DFT results

PET-OMAD-S (machine-learned potential) gives Zr2Ti4NbN7 [R-3m] (+1.5% biaxial strain in the (0001) plane, other dimensions held) a strain energy per atom of 7.710 meV atom⁻¹ and an average in-plane stress (tensile positive) of 7.891 GPa.
LDA gives Ga2NP [R3m] (at a pressure of 6 GPa) a N(E) within ~0.2 eV of E_F of 0.075 states/eV per atom.
PBEsol predicts that MnGeO3 [R-3] (keeping the MnSnO3 lattice) has a net magnetic moment μ of 0.0 Bohr magnetons per atom.
PBE predicts that Cd4Mg3S2Se5 [R3m] (keeping the Mg3Zn4S2Se5 lattice) has a nearest-neighbor distance averaged over all atoms of 2.473 angstrom and a mean distance between the cadmium site and the 4 closest atoms of 2.531 angstrom.
r2SCAN predicts that Cs2Ni2As2O7 [Imm2] has a max. atomic spin moment m_s of 1.860 μ_B.
LDA gives β-Si3N4 [P63/m] (at a pressure of 5 GPa) a volume of 10 Å³/atom. Experiment gives Si3N4 (P63/m) at ambient pressure a volume of 10.39 Å³/atom (200 K, diffraction).
r2SCAN predicts that rutile-type NiF2 has a calculated band gap of 3.0 eV. Experiment gives it a band gap of 9.0 eV.
PBE predicts that VSi2C3 [P3m1] has a volume of 11 Å³/atom.
PBEsol+D3(BJ) predicts that MgSeO4 [Cmcm] (-1.5% biaxial strain parallel to (001)) has a strain energy per atom of 2.613 meV atom⁻¹ and an average in-plane stress (tensile positive) of -2.457 GPa.
RPBE predicts that AlRuMnTa [F-43m] has a formation energy from the elements of -0.5 eV/atom.
PBEsol gives Ru5PdGeSi5 [P4mm] a D_calc of 8.539 g/cc, a nearest-neighbor distance averaged over all atoms of 2.419 angstrom, a lattice parameter along the a axis of 3.132 angstrom, a c-axis lattice parameter of 16.35 angstrom and a mean distance between the ruthenium site and the 10 closest atoms of 2.705 angstrom.
LDA gives ordered Sn0.2Si0.8C [R3m] a calculated band gap of 1.1 eV.
PBE gives ScSi2NbO8 [I-4m2] (+2.4% biaxial strain in the (001) plane) a calculated band gap of 2.7 eV.
PET-OMat-S (machine-learned potential) predicts that GaCd4Ni5 [P4/m] has an elastic modulus C44 of 60.62 GPa.
HSE06@PBE predicts that Al3GaO6 [R-3] (+1% biaxial strain in the (0001) plane) has a calculated direct band gap of 6.456 eV. In the lab, Al3GaO6 (alloy, R-3c) shows a band gap of 7.88 eV (film, XPS energy-loss onset).
HSE03 gives ordered In0.6Ga0.4As [I-4m2] a calculated band gap of 0.2 eV.